DFT results

With r2SCAN, we obtain for LiMnP (space group Pnma) a calculated band gap of 0.82 eV.

Calculations on triclinic H11N30ReSi18 (space group No. 1) with HSE06 yield a calculated least direct gap of 2.00 eV.

Calculations on cubic Mn23Ta6 (space group No. 225) with r2SCAN yield a volume of 14.0 Å³ per atom.

With r2SCAN+U, we obtain for rhombohedral CrF6Mg (space group No. 148) a formation energy of -3.11 eV per atom.

With r2SCAN+U, we obtain for monoclinic CuLiMn2O4 (space group No. 12) a bulk modulus of 114 GPa.

With TASK, we obtain for VPO5 (space group P21/m) a calculated excess of the least direct gap over the band gap in TASK of 0.00 eV.

Calculations on CsPtAg (space group P42/mmc) with r2SCAN yield a volume of 39.8 Å³ per atom.

With r2SCAN+U, we obtain for orthorhombic O5V2Zr (space group No. 26) a magnetic moment of 0.00 μB per atom.

Calculations on CaHf(BO3)2 (space group R3) with PBE0 yield a calculated band gap of 7.70 eV.

With r2SCAN, we obtain for orthorhombic AuCu4Ni2Pd5 (space group No. 51) a shear modulus of 43 GPa and a Young's modulus of 119 GPa.

Calculations on tetragonal AuGaTi2 (space group No. 123) with r2SCAN yield a formation energy of -0.48 eV per atom.

With r2SCAN+rVV10, we obtain for monoclinic Al2S6TaZn (space group No. 10) a formation energy of -1.19 eV per atom.

Calculations on tetragonal AlFe4Ta2V (space group No. 123) with r2SCAN yield a shear modulus of 101 GPa and a Young's modulus of 257 GPa.

Calculations on Ca9La2O9 (space group I4/mmm) with r2SCAN yield a density of 4.06 g/cm³, an energy above competing phases of 57 meV/atom, a cohesive energy of 5.45 eV/atom and a states at Fermi level of 0.17 per eV per atom.

With r2SCAN, we obtain for the (100) surface of NaNi4O8 (space group C2/m) a surface energy of 0.64 J/m².

Experimentally, AlNaO2 (R-3m) has a density of 3.61 g/cm³ (α-NaFeO2 type, high-pressure form, synthesised at 110 kbar and 900 C). With r2SCAN+U, we obtain for α-AlNaO2 (space group No. 166) a density of 3.62 g/cm³.

Calculations on Ir2MoO7 (space group P21/c) with PET-MAD, harmonic, on a structure that the potential relaxed and DFT didn't yield a lowest optical phonon at Γ (negative if imaginary) by a learned potential of 12 cm⁻¹, a highest phonon at Γ without the LO shift by a learned potential of 1000 cm⁻¹, a lowest phonon among the waves that double the cell (negative if imaginary) by a learned potential of 4 cm⁻¹, a most imaginary phonon (negative, or 0 if there is none) by a learned potential of 0 cm⁻¹, a top of the phonon spectrum by a learned potential of 1000 cm⁻¹ and a mean phonon frequency by a learned potential of 403 cm⁻¹.

Experiment gives BaCO3 (Pnma) a volume of 15.23 Å³/atom (diffraction). With r2SCAN, we obtain for witherite (BaCO3) a volume of 15.5 Å³ per atom.

With r2SCAN, we obtain for cubic KSbSr (space group No. 216) a density of 3.22 g/cm³, an energy above competing phases of 69 meV/atom and a cohesive energy of 2.65 eV/atom.

With r2SCAN+rVV10, we obtain for monoclinic F7LaNb (space group No. 14) a volume of 13.3 Å³ per atom.

With r2SCAN, we obtain for monoclinic Ge2N2O (space group No. 15) a shear modulus of 32 GPa and a Young's modulus of 81 GPa.

Calculations on Zn2MnWS6 (space group P1) with r2SCAN+rVV10 yield a formation energy of -0.83 eV per atom.

With PBEsol, we obtain for orthorhombic Ca3Co2LaN4Ni2 (space group No. 35) a shear modulus of 58 GPa and a Young's modulus of 150 GPa.

Calculations on triclinic BiO4Ru (space group No. 2) with HSE06 yield a volume of 14.7 Å³ per atom.

With r2SCAN+rVV10, we obtain for Zr2Fe3Os (space group P63/mmc) a density of 9.82 g/cm³, an energy above competing phases of 34 meV/atom, a cohesive energy of 6.16 eV/atom and a states at Fermi level of 0.53 per eV per atom.

Calculations on a (001)-oriented orthorhombic GaMn surface (space group No. 51) with r2SCAN yield a work function of 4.78 eV.

With the RPA on the bulk modulus (on r2SCAN's orbitals), we obtain for tetragonal GaSiTh (space group No. 109) a bulk modulus by the RPA of 112 GPa.

With PBEsol+DMFT at 600 K, we obtain for orthorhombic KMoNbO6Sr (space group No. 70) (double counting: following, bands: pbesol, kelvin: 600) a magnetic ions' share of the states at the poorer edge of the gap by DMFT, taken as 0 if there is no gap or a wide band sets it of 0.00 %.

Calculations on triclinic BiO5Sr3 (space group No. 1) with r2SCAN yield a calculated least direct gap of 2.42 eV.

Calculations on orthorhombic O2P2Sr5 (space group No. 62) with r2SCAN yield a volume of 26.0 Å³ per atom.

Calculations on triclinic GeMn2Se5 (space group No. 2) with r2SCAN+rVV10 yield a volume of 22.3 Å³ per atom.

With r2SCAN+rVV10, we obtain for trigonal Ag2Be2S5Sn (space group No. 164) a formation energy of -0.53 eV per atom.